DFT results

[r2SCAN meta-GGA] Mn segregant at the coincidence interface between Rh(111) and β-Si3N4(0001), one solute per 1.56 nm² of interface, lattice-matched at 25:3 surface cells with a 30° twist, mismatch strain of 2% and 2% taken up by Si3N4 (remark: not checked against measurements; an idealized interface, with no sites tried inside the Si3N4; the host has moments that may be an artifact): solute free-surface segregation energy, Rh fracture surface vs bulk Rh substitutional site (negative if favourable) = -0.27 eV
[r²SCAN+rVV10] adsorbate-free α-Al2O3(0001), etch step *OH + *OH → *O + H2O(g) (H2O forming from OH and a neighbouring OH; once the site has reacted with 2 HBr), cell area 1.37 nm² (remark: the initial surface may have a lower form): position of the slab's highest filled level prior to reaction, with the vacuum level set to zero = -7.23 eV, E_LUMO − E_vac of the slab before reaction = -2.33 eV
[one-shot HSE06 on r²SCAN+rVV10 orbitals and geometries] a free-standing (110) film of 12 cation layers cut from cubic (fluorite, Fm-3m) CeO2, bare (remark: not checked against measurements): surface energy per unit area (mean of both faces) = 1.2 J/m², energy relative to the bulk cubic (fluorite, Fm-3m) phase = 251.8 meV per cation
[r²SCAN-D4//ωB97X-D3(BJ)] gas-phase dissociative electron attachment e⁻ + GaMe2(vinyl) → GaMe(vinyl) + CH3⁻ (remark: not checked against measurements): thermodynamic threshold energy at 0 K = 3.14 eV
[r²SCAN+rVV10] bare InP(001)(2×4) mixed-dimer surface, reaction Ga(C2H5)3(g) → Ga(C2H5)2* + C2H5* (dissociative adsorption; Ga(C2H5)2 goes to the P atom and C2H5 to the In atom) at the two atoms of one dimer (bare In and bare P), 2.77 nm² supercell: R(Ga-P) in the transition-state geometry, new bond = 2.43 Å, R(C-In) in the transition-state geometry, new bond = 2.48 Å, R(Ga-C) in the transition-state geometry, bond broken = 2.29 Å, lower bound on the imaginary vibrational wavenumber of the transition state = 480 cm-1
[PBE0-D3(BJ)] gaseous Hf(NMe2)4(AsH3): d_min(Hf-N), central atom to ligand = 2.026 Å, longest center-to-ligand Hf-N distance = 2.049 Å, coordination bond length Hf-As, central atom to ligand = 3.982 Å, IAO charge on the central Hf = 1.37 e, Bader partial charge on the Hf centre = 2.45 e
[r2SCAN meta-GGA] CaF2-type cobalt disilicide, missing Co atom (V_Co) (remark: not checked against measurements): elastic dipole P, with Pij = P δij (positive for expansion of the host) = -4.5 eV
[ωB97M-V//ωB97X-D3(BJ)] gas-phase fragmentation of the AlFBr2⁻ anion to AlBr2⁻ and atomic fluorine (remark: not checked against measurements): energy change on dissociation at 0 K = 5.23 eV
[scalar-relativistic Hartree-Fock] neutral Sc atom interacting with a neutral Mn atom in vacuum, spin-polarized (unrestricted), lowest state found (remark: unlike r2SCAN's): number of excess majority-spin electrons at a distance of 1.1 Å = 2, number of excess majority-spin electrons at a distance of 1.2 Å = 2, number of excess majority-spin electrons at a distance of 1.5 Å = 4, number of excess majority-spin electrons at a distance of 1.6 Å = 4, number of excess majority-spin electrons at a distance of 1.8 Å = 4, number of excess majority-spin electrons at a distance of 2 Å = 4
[DFT (PBEsol)] OH/Si(111) at 1 ML coverage (one OH atop each surface Si), band of the torsion of OH bonded to Si (mixed with the motion of the slab's own bonds; 6 modes per cell), 1.2 nm² surface cell (remark: not checked against measurements; an idealized termination): IR band intensity per simulation cell (electric field along the surface normal) = 0.0 km/mol
[r2SCAN meta-GGA] Au [Fm-3m], Cr on Au's site at the intrinsic stacking fault on (111): magnetic moment of Cr at the site nearest the fault plane = 3.86 Bohr magnetons, magnetic moment of Cr far from the fault = 3.83 Bohr magnetons
[binary-encounter-Bethe (BEB) theory on Hartree-Fock orbitals with an ωB97M-V threshold] gaseous B2(OH)4, name: tetrahydroxydiboron (remark: not checked against measurements): ⟨σ_ion v⟩ for Maxwellian electrons at kT_e = 2 eV = 7.9e-17 m³/s, ⟨σ_ion v⟩ for Maxwellian electrons at kT_e = 3 eV = 8.7e-16 m³/s, ⟨σ_ion v⟩ for Maxwellian electrons at kT_e = 5 eV = 7.5e-15 m³/s, ⟨σ_ion v⟩ for Maxwellian electrons at kT_e = 10 eV = 5e-14 m³/s
[r²SCAN+rVV10] bridged organosilica glass (SiCOH) with 25% CH2 and 75% O bridges (simulated as Si32C16O48H32), reaction Si-C + HF → Si-F + H-C of one molecule with one Si-C bond, prior to cleavage of a single 1.86 Å Si–C bond chosen for a low-lying transition state, molecule next to it, target Si bearing 2 O and 2 C, departing C bearing 2 H and 2 Si at 105°, 106° and 126° to that bond (remark: the glass is a bond-switching model): Bader charge on the attacked Si atom = 3.04 e, Bader charge q(C) of the leaving atom = -1.46 e, Bader charge of the molecule-derived F = -0.80 e, Bader charge q(H) of the transferred atom = 0.75 e
[CCSD(T)//ωB97X-D3(BJ)] gas-phase dissociative ionization e⁻ + SiCpMe2 → SiMe2 + Cp⁺ + 2 e⁻ (remark: not checked against measurements): thermodynamic threshold energy at 0 K = 10.42 eV
[RPBE//rev-vdW-DF2] the reaction Al(CH2CHCH2)(N(CH3)2)* → Al(N(CH3)2)* + CH2CHCH2* on Al/Co-terminated CoAl(110) (remark: the top lies below the separated reactants or products): reaction barrier measured from the adsorbed reactant = -0.01 eV
[ωB97M-V//ωB97X-D3(BJ)] dissociation of rearranged GeOBr⁺ into GeBr and O⁺ in the gas phase (remark: not checked against measurements): energy change on dissociation at 0 K = 9.04 eV
[HSE06 on r²SCAN geometries] crystalline Si3Ge (P-4m2) with 7.5×10²⁰ cm⁻³ of Bi impurities at 2.08% Si-site occupancy, ordered alloy, periodic array of neutral dopants, site beside 2 Si and 2 Ge, at the undoped r2SCAN lattice, site symmetry mm2, no spin-orbit coupling (remark: not checked against measurements; another form is close in energy, and other methods may prefer it; the sampled k-points may miss some valleys): Fermi level position above the CBM = 0.336 eV
[RPBE//rev-vdW-DF2] reaction Ta((CH3)3CN)(NH)* → Ta((CH3)3CN)N* + H* on N-terminated ε-TaN(10-11): reaction barrier measured from the adsorbed reactant = 1.05 eV
[scalar-relativistic r²SCAN] neutral Cr atom interacting with a neutral Ba atom in vacuum, in the lowest electronic state located: energy of the next electron configuration found above the lowest at 2.6 Å separation = 0.14 eV, energy of the next electron configuration found above the lowest at 2.8 Å separation = 0.10 eV
[rev-vdW-DF2] Ag in place of one Ru atom 3.9 Å below the stepped Ru(10-15) surface (remark: this method missed its lab check on pure metals): energy to replace one ruthenium atom with silver using the elemental solids as reservoirs = 1.68 eV
[HSE06 hybrid DFT] β-gallium(III) oxide [No. 12], native Ga interstitial (Ga_i), charge +2, spin 1/2, about Cs symmetry, nucleus: O with 4 Ga at 1.90 to 2.17 Å, 2.93 Å from the atom with the most spin (remark: this charge is never the stable one): smallest-magnitude principal value of the ¹⁷O hyperfine tensor = -67.6 MHz, intermediate-magnitude principal value of the ¹⁷O hyperfine tensor = -67.6 MHz, largest-magnitude principal value of the ¹⁷O hyperfine tensor = -97.3 MHz, core correction A1c to the ¹⁷O Fermi-contact hyperfine coupling = 7.01 MHz
[r²SCAN + Boltzmann transport] aluminum-terminated CsCl-type RuAl(111) with an atomically flat, uncontaminated surface, (1×1) slab (remark: this method missed its lab check on pure metals): 1 − p, with p the Fuchs specularity parameter (0 for specular reflection) = 0.660, excess resistivity × film thickness per surface, thick-film limit = 7.67 μΩ cm nm, drift-momentum loss fraction 1 − p on electron scattering, as calculated before relaxation (specular = 0) = 0.637, thickness-normalized surface resistivity contribution, Δρ·t per surface, thick film, hypothetical perfectly diffuse surface = 11.62 μΩ cm nm
[LAK on r²SCAN geometries] a-InGaZnO4 (cooling rate 270 K/ps), O atom (bonded to 1 In and 2 Ga at 1.83 to 2.17 Å), melt-quench model no. 6, without defects (remark: such values missed their lab check; a learned potential made the glass): oxygen-17 quadrupolar coupling C_Q = 4.14 MHz
[DFT (PBEsol)] hafnium lead carbide MAX phase: length of lattice vector a = 3.3389 Å, cell length c = 14.5515 Å; vs measured: a = 3.358 Å (powder)
[r²SCAN ΔSCF] bixbyite indium(III) oxide [No. 206], Br atom occupying an O lattice site (Br_O), charge +3, atom: In with 4 O at 2.04 to 2.11 Å and 1 Br at 2.57 Å, 2.6 Å from the defect (remark: such values missed their lab check, which had only other elements): In 3d BE shift referenced to the same crystallographic site in the pristine host = 1.65 eV, In 3d XPS chemical shift vs. the mean of all indium sites in the defect-free crystal = 1.66 eV, initial-state In 3d binding-energy shift with respect to the corresponding site in the pristine crystal = 1.83 eV, final-state relaxation contribution to the In 3d BE shift from the perfect-lattice value at the same site = -0.18 eV
[ωB97X-D3(BJ)] gaseous Si(SiCl3)Cl2⁺, singlet, cation of: dichloro(trichlorosilyl)silicon: charge of the central silicon atom in the Hirshfeld scheme = 0.48 e, Hirshfeld charge on the trichlorosilyl ligand = 0.35 e, q_Hirshfeld of each terminal Cl on the central Si = 0.09 e
[PBEsol on HSE06 geometries] α-quartz germania, missing Ge atom (V_Ge), charge -1, spin 1/2, about C1 symmetry, nucleus: Ge with 4 O at 1.73 to 1.74 Å, 4.42 Å from the atom with the most spin (remark: this charge is never the stable one; another electronic state than HSE06's; the isotropic part lacks core polarization): ⁷³Ge Fermi contact hyperfine interaction = 0.63 MHz, uniaxial part (A∥ − A_iso)/2 of the Ge-73 hyperfine tensor = -0.13 MHz
[HSE06 hybrid DFT] La in place of Hf in the TiN(111)/Hf0.5Zr0.5O2 (orthorhombic)/TiN(111) heterostructure with a surplus of 5.6 O per nm², 2.8 Å from the electrode's outer plane at interface 1, at a site bonded to 7 O, 6.3×10¹³ per cm² (remark: one site in one model; run without spin): Bader electron transfer from the defect to the electrode = -0.42, Q_Bader(La) = 2.04 e
[RPBE//r²SCAN+rVV10] SrF2(111) surface, reaction Sr* + 2 F* + Al(CH3)3(g) → Sr vacancy + SrF(CH3)(g) + AlF(CH3)2(g) at a top Sr atom (originally bonded to 7 F), 1.29 nm² supercell (remark: r2SCAN+rVV10 missed its lab check on which materials etch): overall energy of reaction per atom etched = 5.65 eV
[DD-r²SCAN] diamond-cubic germanium, substitutional Ni (Ni_Ge), spin state with total moment 2 μB for defect charge 0 and 1 μB for defect charge -1 (remark: the spin is unsure; the carrier changes its orbital on the way; other motions may carry the capture; from an extrapolated curve; such barriers missed their lab check, and real ones can be far lower): Marcus electron-capture barrier, q = 0 = 0.42 eV
[r²SCAN-D4//ωB97X-D3(BJ)] gas-phase dissociative ionization e⁻ + MeCp → C6H6 (SMILES CC1=CC=C[C]1) + H⁺ + 2 e⁻, parent molecule: methylcyclopentadienyl radical (remark: not checked against measurements): thermodynamic threshold energy at 0 K = 18.29 eV
[ωB97M-V//ωB97X-D3(BJ)] gaseous ZrCl(OH), name: chloro(hydroxo)zirconium: Zr 5s AO contribution to the excess-electron MO (optimized anion) = 68 %, Zr 4d AO contribution to the excess-electron MO (optimized anion) = 27 %, fraction of the relaxed anion's excess-electron orbital outside the occupied free-atom shells = 5 %, RMS radius of the excess-electron orbital in the relaxed anion = 2.4 Å